compound & symmetry & case & theory & computed band gap [eV] & expt. \\
\hline
Ba2MoO4 & I4/mmm, no. 139 & - & SOGGA & 0.00 & - \\
CuPt-ordered Ga2PAs & R3m & (11-20) surface, 3.9 Å film & HSEsol & 2.42 & bulk Ga2PAs (alloy, F-43m): band gap = 2.0 eV (300 K) \\
Co3NiCu2(11-20) slab & P-6m2, no. 187 & 4.9 Å film & HISS & 0.00 & - \\
β-zirconium monosilicide(100) slab & - & 9.3 Å film & HISS & 0.00 & bulk ZrSi (B27, Pnma): band gap = 0 eV (metallic, no gap) \\